GGA-PBEsol run on Fe4CoAl, (110) film, about 8 Å thick, with Sn for the outermost Al finished: nearest-neighbor distance averaged over all atoms = 2.391 Å, thickness d from the bottommost to the topmost atom = 7.188 Å, nearest-neighbour separation between a substitutional atom and the host film = 2.604 Å
HSE run on La2Ni2GeAs (space group P-6m2), In(Ge), 1 in every 4 substituted finished: ΔE_sub = 1.48 eV
PBEsol+D3(BJ) run on BaAu2SiSe4 (space group I222) finished: CBM effective mass = 0.26 mₑ
r²SCAN run on Co8Cu (space group I4/mmm), neutral Co vacancy (next to 11 Co and 1 Cu), 27-atom cell finished: DOS within ~0.4 eV of E_F = 0.765 states/eV per atom, spin polarization near E_F = -66.17 %, net μ_spin per cell = 42.07 Bohr magnetons, maximum local spin moment = 1.976 Bohr magnetons
TASK run on InSb3S6 (space group Cmc21), two-dimensional crystal, 1 ML finished: harmonic mean of the directional hole effective masses = 1.316 mₑ
GGA-PBEsol run on B1 hafnium monocarbide, F(C), 3.7% F doping finished: DOS within ~0.4 eV of E_F = 0.174 states/eV per atom
HSE06+D3 run on TeSe2 (space group R-3m), two-dimensional crystal, N = 5 layers finished: calculated lowest direct bandgap = 0.698 eV
BEEF-vdW run on Co2Ag3Cu (space group P3m1) finished: magnetization M = 0.56 μB/atom
DD-PBE0 run on ramsdellite titania (space group Pnma), Ca(Ti), 6.25% Ca doping finished: calculated width of the largest electronic gap close to E_F = 3.128 eV, calculated E_LUMO − E_HOMO = 0.000 eV, maximum local spin moment = 0.176 Bohr magnetons [lab value: undoped TiO2 (anatase, I41/amd): band gap = 3.2 eV]
r²SCAN run on Sc6Ge2PTe3 (space group C2/m), Va(Sc) (q = 0) (site 1 of 2), 36-atom cell, chemical potentials of the pure elements finished: ΔE_f = 3.59 eV
PET-OMat-S (machine-learned potential) run on IrNi5 (space group Amm2), Va(Ir) (q = 0), supercell of 36 atoms, under nickel-rich conditions finished: ΔE_f = 1.52 eV
AM05 run on Sr2AuAl7 (space group P4mm), Au(i) (q = 0), supercell size: 40 atoms finished: DOS within ~0.4 eV of E_F = 0.321 states/eV per atom
r2SCAN+SOC run on Au2Ga2Sn (space group P63/mmc), Al(Ga), 1 in every 12 substituted (remark: doubtful: it includes the strain energy of another functional's geometry) finished: ΔE_sub = -0.37 eV
GGA-PBEsol run on ScAg2InO4 (space group P-3m1), (10-10) surface, 5.6 Å film finished: ionization potential = 5.49 eV
HSE run on Cd3Hg2STe4 (space group P1), (010) surface, 4.5 Å film finished: calculated bandgap energy = 2.44 eV
WC run on BaAgZn2 (space group R-3m) finished: DOS within ~0.4 eV of E_F = 0.635 states/eV per atom
r²SCAN run on CuAgNb2O6 (space group P21) finished: volumetric mass density = 6.478 g cm⁻³, nearest-neighbor distance averaged over all atoms = 1.955 Å, lattice parameter along the a axis = 5.612 Å, b = 5.307 Å, c lattice constant = 7.819 Å, β (conventional cell) = 93.77 °
r²SCAN run on Sc4Rh7Ge6 (space group Im-3m), Ga(Ge), 1 in every 12 substituted finished: ΔE_sub = 0.28 eV
GGA-PBEsol run on SmPdP (space group P63/mmc), Cu(Pd), 1 in every 8 substituted finished: lattice parameter along the a axis = 4.120 Å, c lattice constant = 7.913 Å, average nearest-neighbor distance at the 3-coordinate dopant site = 2.303 Å, volumetric strain based on volume per atom = -0.668 %
r²SCAN run on Li2B4O7 (space group I41cd), F substituting for O (site 3 of 4), 1 in 28 finished: net μ_spin per cell = 1 Bohr magnetons, maximum local spin moment = 0.160 Bohr magnetons
HSE run on ScPd5S (space group P4/mmm), Sc(i) (q = 0), 28-atom cell, chemical potentials of the pure elements (remark: doubtful: it includes the strain energy of another functional's geometry) finished: ΔE_f = -0.73 eV
r²SCAN run on ordered Cd0.125Zn0.875S0.75Se0.25 (space group P1) finished: calculated width of the largest electronic gap close to E_F = 2.148 eV, calculated E_LUMO − E_HOMO = 2.148 eV
HSE06+D3(BJ) run on VPt2S4Te2 (space group C2/m), sheet, 1 layer (remark: doubtful: it includes the strain energy of another functional's geometry) finished: E_form = -0.37 eV/atom
r²SCAN run on SrAuP (100) (space group I-4m2), 8.6 Å thick film finished: nearest-neighbor distance averaged over all atoms = 2.606 Å, separation of the film's two opposite outermost atomic planes = 6.751 Å, shortest nearest-neighbor distance = 2.198 Å